DFT results

Calculations on GaCuTeS [Cc, #9] with r2SCANh yield a calculated smallest direct gap of 1.60 eV, a calculated SOC-corrected band gap of 1.56 eV, a theoretical density of 5.39 g cm⁻³ and a formation energy with respect to competing phases of 41 meV/atom.
With HSE06, we obtain for Ca3Al2P4 [C2/c] a calculated smallest direct gap of 1.90 eV.
With HSE06, we obtain for Cu3AsS4 [Pmn2_1, #31] a calculated smallest direct gap of 0.94 eV. Experimentally, it has a smallest direct gap of 1.44 eV (optical and photocurrent spectra).
With HSE06, we obtain for Y3SbO7 [Cmcm, #63] a calculated smallest direct gap of 5.13 eV and a calculated SOC-corrected band gap of 4.86 eV.